Computed values

With DFT (PBEsol), we obtain for cubic W4K3O12 (space group Im-3m) a bulk modulus of 228 GPa.

Calculations on cubic ordered CoAl0.5Ga0.5 (space group Fm-3m) (same cell size and shape as Co2MnGa) with r2SCAN meta-GGA yield a bulk modulus of 193 GPa.

With GFN1-xTB (tight binding), we obtain for cubic Ru (space group Fm-3m) a bulk modulus of 215 GPa. In the lab, Ru (hcp, P63/mmc) shows a bulk modulus of 320.8 GPa.

Calculations on orthorhombic In4PAsSb2 (space group Pmm2) with PET-OMat-S (machine-learned potential) yield a bulk modulus of 43 GPa.

With r2SCAN meta-GGA, we obtain for cubic CaB6 (space group Pm-3m) a bulk modulus of 154 GPa. Measurements on CaB6 (Pm-3m) find a bulk modulus of 170 GPa (powder, synchrotron XRD in a diamond anvil cell at room temperature).

With PET-MAD-S 1.6 (machine-learned potential), we obtain for tetragonal ZrHf2C2N (space group I4mm) a bulk modulus of 213 GPa.

With EAM (force field), we obtain for monoclinic NiPd5Co10 (space group Pm) a bulk modulus of 174 GPa.

Calculations on tetragonal Ba2PTaO6 (space group P4/mmm) with DFT-LDA yield a bulk modulus of 156 GPa.

With MACE-MPA-0 (machine-learned potential), we obtain for monoclinic Cr2CuAgSe4 (space group Cm) a bulk modulus of 67 GPa.

With MACE-MPA-0 (machine-learned potential), we obtain for monoclinic Ge3CO8 (space group C2) a bulk modulus of 35 GPa.

With DFT (PBEsol), we obtain for Cs3BrI2 (space group I4/mmm) a bulk modulus of 11 GPa.

With r2SCAN meta-GGA, we obtain for face-centered cubic Cu a bulk modulus of 164 GPa. When Cu (Fm-3m) is measured, the bulk modulus is 140 GPa (293 K, soft).

Calculations on BaSnZr2O6 (space group Cmcm) with MACE-MPA-0 (machine-learned potential) yield a bulk modulus of 130 GPa.

With MACE-MPA-0 (machine-learned potential), we obtain for rhombohedral PbMnSTe (space group R3m) (remark: not the ground state; doubtful: it relaxed to a cell whose proportions differ from the given one's by over 8%) a bulk modulus of 47 GPa.

With DFT (PBE), we obtain for cubic MoNb (space group Pm-3m) a bulk modulus of 217 GPa.

With DFT (PBEsol), we obtain for rock salt ScN a bulk modulus of 213 GPa. Experimentally, it has a bulk modulus of 221 GPa (powder, synchrotron XRD in a diamond anvil cell to 53.9 GPa).

With MACE-MPA-0 (machine-learned potential), we obtain for monoclinic ordered Cd0.25Zn0.75O (space group Cm) a bulk modulus of 113 GPa.

With PET-OMat-S+D3(BJ) (machine-learned potential), we obtain for orthorhombic AlScGaN3 (space group Imm2) a bulk modulus of 233 GPa.

Calculations on MnRuPt2Ni4 (space group Pmm2) with PET-OMat-S (machine-learned potential) yield a bulk modulus of 177 GPa.

With DFT (PBEsol), we obtain for fluorite-type CoSi2 (space group Fm-3m) a bulk modulus of 189 GPa. Experimentally, CoSi2 (Fm-3m) has a bulk modulus of 158 GPa (298 K, 660 Å film on Si(100), from fitted C11 and C12, Brillouin scattering).

Calculations on cubic HfNF (space group F-43m) with DFT (PBEsol) yield a bulk modulus of 226 GPa.

Calculations on trigonal Mn2CdTe3 (space group P3m1) with MACE-MPA-0 (machine-learned potential) yield a bulk modulus of 41 GPa.

Calculations on rutile SnO2 (space group P42/mnm) (started as Pnnm) with r2SCAN meta-GGA yield a bulk modulus of 207 GPa. Measurements on it find a bulk modulus of 218 GPa (cassiterite, isothermal).

With MACE-MPA-0 (machine-learned potential), we obtain for PbIn2O4 (space group Ama2) a bulk modulus of 33 GPa.

With MACE-MPA-0+D3(BJ) (machine-learned potential), we obtain for triclinic SnZnNa2O4 (space group P1) a bulk modulus of 101 GPa.

Calculations on L12 Pd3Pt (space group Pm-3m) with EAM (force field) yield a bulk modulus of 240 GPa.

Calculations on orthorhombic VTiW2O8 (space group Immm) with PET-OMat-S (machine-learned potential) (remark: not the ground state; doubtful: it relaxed to a cell whose proportions differ from the given one's by over 8%) yield a bulk modulus of 206 GPa.

With PET-OMat-S (machine-learned potential), we obtain for trigonal MoWCr2N4 (space group P3m1) a bulk modulus of 287 GPa.

With PET-OMAD-S (machine-learned potential), we obtain for rhombohedral CdSnSe2 (space group R3m) a bulk modulus of 40 GPa.

Calculations on cubic TiCaO3 with DFT (PBE) yield a bulk modulus of 175 GPa. In experiments on TiCaO3 (Pnma), the bulk modulus is 176 GPa.

Calculations on rhombohedral Cd5Mg3Se2Te6 (space group R3m) with PET-OMat-S (machine-learned potential) yield a bulk modulus of 36 GPa.

Calculations on tetragonal WHfO4 (space group P4/mmm) with DFT (PBE) yield a bulk modulus of 274 GPa.